Simulation summary

Compound, Space group, Case, Theory, Calculated electronic band gap [eV], experiment
SrNiP6, C2/m, on the lattice of SrPdP6, WC, 0.0, -
hexagonal LiO, No. 194, -, HSE06, 4.6, "optical gap 3.0 eV (powder, 295 K, UV/Vis diffuse reflectance)"
rhombohedral YNaSSe, No. 160, -, r2SCAN, 2.4, -
orthorhombic GeAsSe, No. 52, "+4.5% [100] uniaxial strain, lateral dimensions fixed", revTPSS, 1.4, -
CaMnZnF6, P312, -, PBEsol+DMFT, 6.0, -
monoclinic HgPb2STeSe, No. 8, -, r2SCANh, 0.8, -
Ta3TiC2Ge2, P3m1, -, HSE06, 0.0, -
rhombohedral W2Zr5, No. 166, -, HSE06, 0.0, -
tetragonal ordered HgS0.4Te0.6, No. 119, shear strain of +1.12% between the [001] and [110] directions, HSE06, 0.0, -
coesite (SiO2), C2/c, -, DSH, 10.2, "SiO2 (quartz, P3121): band gap 9.0 eV (approximate)"
Mg3Y2Lu2Co2, C2/m, C2/m order with 42% unlike pairs, HSE06, 0.0, -
cubic VSrO3, -, shear strain of +2.25% between the [110] and [001] directions, LDA, 0.0, -
Hg4ZnSe5, R-3m, -, BEEF-vdW, 0.0, -
Ba3Ti2O3S4, P63, -, HSEsol, 2.1, -
monoclinic CsHS, No. 11, -, HISS, 4.7, -
tetragonal TaCs3Se4, No. 121, -, DD-RSH-CAM, 4.4, -